Calculated properties

rigid-ion Morse (force field) run on trigonal titanium orthosilicate (TiSiO4) (P-3m1), at 6 GPa finished: mean atomic volume = 19 Å^3/atom
SCAN run on hexagonal PbFCl (P63/mmc), +0.5% [0001] uniaxial strain finished: computed bandgap energy = 3.8 eV [observed: unstrained PbFCl (P4/nmm): band gap 5.2 eV (single crystal, reflection spectroscopy)]
MACE-MPA-0 (machine-learned potential) run on rhombohedral NiBi2SiO6 (R3) finished: Hill shear modulus = 62.36 GPa, Young's modulus E in the Hill approximation = 159.7 GPa, elastic stiffness coefficient c11 = 244.8 GPa, elastic stiffness coefficient c12 = 123.7 GPa, elastic stiffness coefficient c13 = 56.15 GPa, elastic stiffness coefficient c33 = 171.6 GPa
DFT (PBE) run on Si3Ge3N8 (Pm), -2.25% biaxial strain in the (001) plane finished: computed bandgap energy = 3.7 eV
r2SCAN meta-GGA run on orthorhombic HfTi3Si4 (Pmc21) finished: ρ_calc = 5.874 g/cm³, average distance from each atom to its closest neighbor = 2.494 Å, a-axis length = 3.667 Å, cell parameter along the b axis = 10.12 Å, lattice parameter c = 6.621 Å
DFT (PBEsol) run on B2 rubidium bromide finished: static εr = 8 [observed: RbBr (NaCl structure, Fm-3m): static permittivity 4.95 (350 K)]
DFT (PBE) run on rhombohedral PZT 50/50 (Pb2ZrTiO6) (R3m) finished: ΔE relative to P4/mmm = -35.27 meV per atom
DFT-LDA run on Mo3S4Se2 (P3m1) finished: DOS within ~0.2 eV of EF = 0.372 states/eV per atom
GFN1-xTB (tight binding) run on CuPt-ordered Ga2PAs (R3m), +0.5% uniaxial strain along [11-20] finished: lowest zone-centre optic mode frequency (negative when imaginary) = 58.73 cm^-1
DFT-LDA run on γ-Nb4N3 finished: heat of formation = -1.4 eV/atom
BLYP run on monoclinic HfTi2VO8 (Pm), +0.8% [100] uniaxial strain finished: magnetic moment per atom = 0.1 μB/atom
DFT (PBE) run on Cu4InAu3Sn4 (P4mm), -0.8% biaxial strain in the (001) plane finished: a-axis length = 4.252 Å, lattice parameter c = 12.84 Å, ρ_calc = 10.26 g/cm³, average distance from each atom to its closest neighbor = 2.734 Å, shortest center-to-vertex distance in the Au coordination polyhedron = 2.697 Å, distance from Au to its farthest first-shell neighbor = 3.367 Å
DFT (PBE) run on tetragonal lead metastannate (PbSnO3) (P4mm) finished: mean atomic volume = 14 Å^3/atom [observed: PbSnO3 (Fd-3m): volume 15.39 Å³/atom (diffraction)]
LAK run on cubic GdNiSb (F-43m) finished: max. atomic spin moment ms = 6.812 μB
DFT (PBEsol) run on calcite-type GaBO3 (R-3c) finished: mean atomic volume = 9 Å^3/atom [observed: volume 8.53 Å³/atom (100 K, diffraction)]
DFT (PBEsol) run on hexagonal cadmium(II) sulfide, +1% equibiaxial strain in (10-10) finished: lowest zone-centre optic mode frequency (negative when imaginary) = 43.60 cm^-1
DFT (PBEsol) run on rhombohedral ZrMoN2 (R-3m), in the TiMoN2 lattice finished: average distance from each atom to its closest neighbor = 2.111 Å, average of the 6 shortest interatomic distances from the Zr site = 2.147 Å
SevenNet-0 (machine-learned potential) run on monoclinic Pb2OF5 (C2/m) (remark: without LO-TO splitting) finished: highest Γ-point phonon frequency = 597 cm^-1
GW (G0W0 from PBEsol) run on rhombohedral BiSbSeTe2 (R3m), +1.5% equibiaxial strain in (0001) (remark: doubtful: the gap is so narrow that the bands may be crossed or inverted) finished: computed min. direct gap = 0.036 eV
PET-OMat-S (machine-learned potential) run on orthorhombic Zr3AlN (Cmcm) finished: mean atomic volume = 18 Å^3/atom
DFT (PBE) run on HfZrSe2Te2, ultrathin sheet, in-plane εxx = εyy = +1.2% finished: average distance from each atom to its closest neighbor = 2.761 Å, out-of-plane distance between the outermost atoms = 3.324 Å, shortest center-to-vertex distance in the Se coordination polyhedron = 2.670 Å, distance from Se to its farthest first-shell neighbor = 2.705 Å
DFT (PBE) run on orthorhombic Li8SiGeO8 (Amm2), +0.8% [010] uniaxial strain finished: computed bandgap energy = 4.6 eV
DFT (PBEsol) run on monoclinic ScCu2InO4 (C2/m), +1% equibiaxial strain in (010) (remark: doubtful) finished: harmonic mean of the directional hole effective masses = 4.255 m0
DFT (PBEsol) run on HfTiGe2Si2 (C2), +2.4% biaxial strain in the (001) plane, other dimensions held finished: DOS within ~0.2 eV of EF = 0.351 states/eV per atom, energy difference ΔE with respect to the unstrained lattice = 16.39 meV per atom, mean in-plane normal stress in the tension-positive convention = 6.705 GPa